First-principles data

DFT (PBEsol) gives AlSb (remark: without LO-TO splitting) a highest Γ-point phonon frequency of 311 cm-1. When it is measured, the highest zone-centre phonon is 319 cm⁻¹ (infrared reststrahlen reflectivity).
SevenNet-l3i5 (machine-learned potential) predicts that TaNb<sub>2</sub>VO<sub>10</sub> in P4mm has a lowest zone-centre optic mode frequency (negative when imaginary) of -192.6 cm-1.
PBE+D3(BJ) gives TiPtS<sub>2</sub>Se<sub>2</sub> in P2/m an atomic volume of 19.3 Å³ per atom.
MACE-MPA-0 (machine-learned potential) gives RhMnS4 in P21/c a formation energy from the elements of -0.47 eV/atom.
hybrid DFT (HSE06) predicts that Al<sub>2</sub>CO in P-6m2 has a calculated energy band gap of 2.95 eV.
DFT (PBEsol) predicts that Sr<sub>2</sub>SbNbO<sub>6</sub> in P4/mmm has a calculated energy band gap of 0.00 eV.
DFT (PBEsol) gives NbN in Fm-3m a D<sub>calc</sub> of 8.462 g/cm^3, a mean nearest-neighbour (NN) spacing of 2.189 angstrom, a unit-cell parameter a of 4.378 angstrom and a mean distance between the niobium site and the 6 closest atoms of 2.189 angstrom. In the lab, it shows a density of 8.47 g/cm³ (δ, cubic, B1 (rock-salt), calculated from X-ray lattice constants) and a = 4.42 Å (rock salt).
LAK gives InB<sub>5</sub>As<sub>2</sub>Sb<sub>4</sub> in P3m1 (remark: doubtful: it includes the strain energy of another functional's geometry) a formation energy from the elements of 0.29 eV/atom.
DFT (PBEsol) predicts that rutile SnO<sub>2</sub> in P4<sub>2</sub>/mnm has an atomic volume of 12.1 Å³ per atom. Experiment gives it a volume of 11.92 Å³/atom (diffraction).
AM05 predicts that Zr5HfCN5 in P3m1 (+1.5% uniaxial strain along [1-100]) has a calculated energy band gap of 0.00 eV.
RPBE+D3(BJ) gives AlBNP in P-6m2 (+0.75% biaxial strain in the (0001) plane) a calculated smallest valence-to-conduction band gap at the same k-point of 0.822 eV.
DFT (PBE) predicts that IrCoAl<sub>2</sub> in P4/mmm (+1.2% [001] uniaxial strain) has a calculated energy band gap of 0.00 eV.